First-principles data

rhombohedral zinc silicon nitride (space group R3m); PBE (remark: doubtful: it includes the strain energy of another functional's geometry); formation energy from the elements: -0.46 eV per atom
defect chalcopyrite zinc gallium telluride; PBEsol; formation energy from the elements: -0.33 eV per atom
K2PdAs2 (space group Cmcm); RPBE (remark: doubtful: it includes the strain energy of another functional's geometry); formation energy from the elements: -0.50 eV per atom
rock-salt lead selenide (space group Fm3̄m); PBE (remark: doubtful: it includes the strain energy of another functional's geometry); formation energy from the elements: -0.53 eV per atom [measured: formation enthalpy = -102.9 kJ/mol (298 K)]
orthorhombic HfTiSi₄ (space group Amm2); AM05 (remark: doubtful: it includes the strain energy of another functional's geometry); formation energy from the elements: -0.70 eV per atom
trigonal ScInO₃ (space group P3̄m1); PBE; formation energy from the elements: -2.39 eV per atom
rhombohedral B₂AsSb (space group R3m); PET-OMAD-S (machine-learned potential); formation energy from the elements: 0.23 eV per atom
SnPt₂S₂TeSe₃, freestanding sheet; LAK; formation energy from the elements: -0.40 eV per atom
monoclinic In₃PAs₂ (space group C2); LDA; formation energy from the elements: -0.21 eV per atom
Hg5STe4 (space group Imm2); PBE+D3 (remark: doubtful: it includes the strain energy of another functional's geometry); formation energy from the elements: -0.16 eV per atom
monoclinic TaVF (space group Cm); PBEsol (remark: doubtful: it includes the strain energy of another functional's geometry); formation energy from the elements: -0.92 eV per atom
B2 rhodium aluminide (space group Pm3̄m); PBEsol (remark: doubtful: it includes the strain energy of another functional's geometry); formation energy from the elements: -1.07 eV per atom [measured: formation enthalpy = -212.7 kJ/mol (powder, direct synthesis calorimetry)]
trigonal In₂GaAlN₄ (space group P3m1); PBE; formation energy from the elements: -0.32 eV per atom
HfSnGe2O8 (space group P-1); SCAN (remark: doubtful: it includes the strain energy of another functional's geometry); formation energy from the elements: -2.33 eV per atom
wurtzite aluminum arsenide (space group P6₃mc); PBE (remark: doubtful: it includes the strain energy of another functional's geometry); formation energy from the elements: -0.48 eV per atom [measured: AlAs (zincblende, F-43m): formation enthalpy = -0.6027 eV/atom (300 K)]
orthorhombic tungsten ditelluride (space group Pmn2₁), freestanding sheet, layer number N = 1; MACE-MPA-0 (machine-learned potential) (remark: doubtful: it includes the strain energy of another functional's geometry); formation energy from the elements: -0.13 eV per atom